Calculated properties

rev-vdW-DF2 gives 2H-WTe2 a density of 9.539 g/cm³, a mean distance to the nearest neighbour of 2.737 Å, a lattice constant a of 3.536 Å, a lattice constant c of 14.12 Å and a mean distance from the Te site to its 3 nearest neighbours of 2.737 Å. Measurements on WTe2 (orthorhombic, Pmn21) find a density of 9.49 g/cm³.

GGA-PBE predicts that SbScS2Te (Imm2) has a density of 3.690 g/cm³, a mean distance to the nearest neighbour of 2.648 Å, a lattice constant a of 8.474 Å, a lattice constant b of 9.628 Å, a lattice constant c of 7.909 Å and a mean distance from the Sc site to its 4 nearest neighbours of 2.633 Å.

GGA-PBE predicts that ordered Sc0.375Ga0.25Al0.375N (P3m1) has a density of 3.918 g/cm³, a mean distance to the nearest neighbour of 1.967 Å, a lattice constant a of 3.291 Å, a lattice constant c of 21.12 Å and a mean distance from the Sc site to its 4 nearest neighbours of 2.062 Å.

GGA-PBE predicts that InGaN2 (I-42d) has a density of 6.410 g/cm³, a mean distance to the nearest neighbour of 2.031 Å, a lattice constant a of 4.820 Å, a lattice constant c of 9.480 Å and a mean distance from the Ga site to its 4 nearest neighbours of 1.981 Å.

r²SCAN gives CaH2GeO4 (I-42d) a density of 3.631 g/cm³, a mean distance to the nearest neighbour of 1.430 Å, a lattice constant a of 7.089 Å, a lattice constant c of 6.506 Å and a mean distance from the Ca site to its 8 nearest neighbours of 2.509 Å.

rev-vdW-DF2 gives WTiS2Se2 (P3m1) a density of 6.353 g/cm³, a mean distance to the nearest neighbour of 2.466 Å, a lattice constant a of 3.308 Å, a lattice constant c of 12.52 Å and a mean distance from the Ti site to its 6 nearest neighbours of 2.483 Å.

GGA-PBE gives cubic KCdF3 (Pm-3m) a density of 3.886 g/cm³, a mean distance to the nearest neighbour of 2.418 Å, a lattice constant a of 4.467 Å and a mean distance from the Cd site to its 6 nearest neighbours of 2.233 Å.

r²SCAN gives ZrGeSiO6 (P2) a density of 2.919 g/cm³, a mean distance to the nearest neighbour of 1.693 Å, a lattice constant a of 5.313 Å, a lattice constant b of 6.124 Å, a lattice constant c of 5.652 Å and a β of the conventional cell of 117.0 °.

r²SCAN predicts that TiMo3 (R-3m) has a density of 8.899 g/cm³, a mean distance to the nearest neighbour of 2.711 Å, a lattice constant a of 8.821 Å, a lattice constant c of 2.789 Å and a mean distance from the Ti site to its 8 nearest neighbours of 2.730 Å.

GGA-PBE gives Sc2AlN3 (Immm) a density of 4.162 g/cm³, a mean distance to the nearest neighbour of 2.140 Å, a lattice constant a of 3.082 Å, a lattice constant b of 4.459 Å, a lattice constant c of 9.227 Å and a mean distance from the Al site to its 6 nearest neighbours of 2.147 Å.

GGA-PBEsol gives CrZnSe2 (P3m1) a density of 5.010 g/cm³, a mean distance to the nearest neighbour of 2.448 Å, a lattice constant a of 3.938 Å, a lattice constant c of 6.794 Å and a mean distance from the Cr site to its 4 nearest neighbours of 2.478 Å.

GGA-PBEsol gives WReO6 (P4/mmm) a density of 7.123 g/cm³, a mean distance to the nearest neighbour of 1.884 Å, a lattice constant a of 5.357 Å and a mean distance from the Re site to its 5 nearest neighbours of 1.881 Å.

GGA-PBE gives Ba2ZrRuO6 (Fm-3m) ((001) plane strained biaxially by -2%) a density of 6.818 g/cm³, a mean distance to the nearest neighbour of 2.179 Å, a shortest distance from Ru to its first shell of neighbours of 1.983 Å, a longest distance from Ru to its first shell of neighbours of 2.044 Å and a strain normal to the (001) plane of 1.227 %.

GGA-PBEsol predicts that Hf3NbC4 (Pm-3m) has a density of 11.83 g/cm³, a mean distance to the nearest neighbour of 2.281 Å, a lattice constant a of 4.562 Å and a mean distance from the Nb site to its 6 nearest neighbours of 2.281 Å.

GGA-PBEsol predicts that NiAs-type CrSb has a density of 7.469 g/cm³, a mean distance to the nearest neighbour of 2.691 Å, a lattice constant a of 3.946 Å, a lattice constant c of 5.729 Å and a mean distance from the Sb site to its 6 nearest neighbours of 2.691 Å. As measured, it has a density of 7.11 g/cm³ (hexagonal, 298 K) and a = 4.11, c = 5.46 Å (NiAs type).

GGA-PBE predicts that Ti6AlN7 (C2/m) has a density of 5.175 g/cm³, a mean distance to the nearest neighbour of 2.069 Å, a lattice constant a of 9.470 Å, a lattice constant b of 4.213 Å, a lattice constant c of 6.699 Å and a β of the conventional cell of 98.14 °.

GGA-PBEsol predicts that NaYbTe2 (R-3m) has a density of 6.277 g/cm³, a mean distance to the nearest neighbour of 3.061 Å, a lattice constant a of 4.301 Å, a lattice constant c of 22.36 Å and a mean distance from the Te site to its 6 nearest neighbours of 3.107 Å.

r²SCAN gives Sr2PbTiO6 (Fm-3m) a density of 6.482 g/cm³, a mean distance to the nearest neighbour of 2.150 Å, a lattice constant a of 8.140 Å and a mean distance from the Ti site to its 6 nearest neighbours of 1.946 Å.

GGA-PBEsol gives Y5ScTa2O14 (C2/m) a density of 6.416 g/cm³, a mean distance to the nearest neighbour of 2.078 Å, a lattice constant a of 7.236 Å, a lattice constant b of 10.47 Å, a lattice constant c of 7.350 Å and a β of the conventional cell of 90.10 °.

GGA-PBEsol predicts that ZrSi2O6 (C2) has a density of 2.881 g/cm³, a mean distance to the nearest neighbour of 1.668 Å, a lattice constant a of 9.906 Å, a lattice constant b of 4.895 Å, a lattice constant c of 5.791 Å and a β of the conventional cell of 92.37 °.

PBE+D3(BJ) gives BaCl2 (P-62m) a density of 4.003 g/cm³, a mean distance to the nearest neighbour of 3.135 Å, a lattice constant a of 8.048 Å, a lattice constant c of 4.620 Å and a shortest distance from Ba to another atom of 3.039 Å. Experimentally, it has a = 8.113, c = 4.675 Å (hexagonal). Experimentally, BaCl2 (Pnma) has a density of 3.89 g/cm³ (298 K).

rev-vdW-DF2 gives Ga2NP (P-6m2) a density of 3.778 g/cm³, a mean distance to the nearest neighbour of 2.095 Å, a lattice constant a of 3.629 Å, a lattice constant c of 7.108 Å and a mean distance from the Ga site to its 3 nearest neighbours of 2.095 Å.

GGA-PBEsol gives Ag5CuSb2 (Pm) a density of 9.774 g/cm³, a mean distance to the nearest neighbour of 2.848 Å, a lattice constant a of 5.193 Å, a lattice constant b of 4.706 Å, a lattice constant c of 5.886 Å and a β of the conventional cell of 91.03 °.

r²SCAN gives AuZr2 (I4/mmm) a density of 9.935 g/cm³, a mean distance to the nearest neighbour of 2.986 Å, a lattice constant a of 3.296 Å, a lattice constant c of 11.68 Å and a mean distance from the Au site to its 12 nearest neighbours of 3.089 Å. As measured, it has a = 3.272, c = 11.5 Å (diffraction).

GGA-PBEsol gives ordered Al0.75Ga0.25P (P-43m) (+0.75% uniaxial deformation along [001]) a density of 2.789 g/cm³, a mean distance to the nearest neighbour of 2.367 Å, a shortest distance from Al to its first shell of neighbours of 2.368 Å, a longest distance from Al to its first shell of neighbours of 2.368 Å and a mean transverse strain of -0.248 %.

GGA-PBE gives CsLiSO (P3m1) a density of 2.983 g/cm³, a mean distance to the nearest neighbour of 2.166 Å, a lattice constant a of 4.841 Å, a lattice constant c of 10.31 Å and a mean distance from the Cs site to its first shell of neighbours of 3.231 Å.

GGA-PBE predicts that EuCdSTe (R3m) has a density of 6.304 g/cm³, a mean distance to the nearest neighbour of 2.912 Å, a lattice constant a of 4.355 Å, a lattice constant c of 20.40 Å and a mean distance from the Eu site to its 6 nearest neighbours of 3.103 Å.

GGA-PBE gives TaCrN2 (P-6) a density of 10.50 g/cm³, a mean distance to the nearest neighbour of 2.043 Å, a lattice constant a of 5.067 Å, a lattice constant c of 5.570 Å and a mean distance from the Cr site to its 6 nearest neighbours of 2.070 Å.

GGA-PBEsol gives Co2ZnAs (Fm-3m) a density of 9.213 g/cm³, a mean distance to the nearest neighbour of 2.472 Å, a lattice constant a of 5.709 Å and a mean distance from the As site to its 8 nearest neighbours of 2.472 Å.

GGA-PBE gives fcc Fe (remark: not the ground state) a density of 8.795 g/cm³, a mean distance to the nearest neighbour of 2.461 Å, a lattice constant a of 3.481 Å and a mean distance from the Fe site to its 12 nearest neighbours of 2.461 Å. In the lab, it shows a density of 7.65 g/cm³ (γ, fcc, high-temperature phase) and a = 3.647 Å (γ, fcc, above 912 C).

r²SCAN gives Cd6SSe3Te2 (C2/m) a density of 6.769 g/cm³, a mean distance to the nearest neighbour of 2.799 Å, a lattice constant a of 17.99 Å, a lattice constant b of 4.076 Å, a lattice constant c of 8.234 Å and a β of the conventional cell of 103.0 °.

LDA predicts that LiNbO3 (C2/m) has a density of 4.319 g/cm³, a mean distance to the nearest neighbour of 1.962 Å, a lattice constant a of 4.973 Å, a lattice constant b of 9.535 Å, a lattice constant c of 4.922 Å and a β of the conventional cell of 103.1 °. Measurements on LiNbO3 (trigonal 3m, R3c) find a density of 4.64 g/cm³ (single crystal).